DFT results

With MACE-MPA-0 (machine-learned potential), we obtain for Os2Fe4GaSn (Amm2) (-1.2% biaxial strain in the (010) plane) a volume of 13.6 A^3/atom.

Calculations on Mo4Cu3O12 (Im-3, no. 204) with SevenNet-0 (machine-learned potential) yield a volume of 11.5 A^3/atom.

Calculations on Li2NiBr5 (Cm, no. 8) (+1.6% biaxial strain in the (010) plane) with GGA-PBEsol yield a volume of 24.7 A^3/atom.

With r²SCAN, we obtain for AgAl3As2Se2 (P-4m2, no. 115) a volume of 23.8 A^3/atom.

Calculations on Mo2VSi2 (P4/mbm, no. 127) with PET-OMAD-S (machine-learned potential) yield a volume of 13.7 A^3/atom.

Calculations on UCoGa5 (P4/mmm) with GGA-PBEsol yield a volume of 16.4 A^3/atom. Experiment gives it a volume of 17.21 Å³/atom (diffraction).

With MACE-MPA-0 (machine-learned potential), we obtain for NpSi2 (C2/c, no. 15) (+1.2% uniaxial strain along [010]) a volume of 18.4 A^3/atom.

Calculations on Pt5Ni3 (Cmmm, no. 65) (spins ferromagnetic) with GGA-PBEsol yield a volume of 13.4 A^3/atom.

With MACE-MPA-0 (machine-learned potential), we obtain for Hf2TiNi4Ge4 (Immm, no. 71) a volume of 14.7 A^3/atom.

Calculations on La2PtCuAl4 (Amm2, no. 38) with HSE yield a volume of 20.9 A^3/atom.

Calculations on RuNi5Cu2 (P-6m2) (at 10 GPa) with MACE-MPA-0 (machine-learned potential) yield a volume of 11.1 A^3/atom.

Calculations on La2AsN (P4/mmm) with r²SCAN yield a volume of 24.7 A^3/atom.

With r²SCAN, we obtain for Ta7Co6 (R-3m) (at 1.5 GPa) a volume of 14.0 A^3/atom.

With r²SCAN, we obtain for Ba2InGaO5 (Cm) a volume of 16.2 A^3/atom.

With r2SCAN+D3(BJ), we obtain for UNI (P4/nmm, no. 129) a volume of 24.1 A^3/atom. Measurements on it find a volume of 24.43 Å³/atom (diffraction).

Calculations on C13H10N4S5 (C2, no. 5) with r2SCAN+D3(BJ) yield a volume of 12.3 A^3/atom.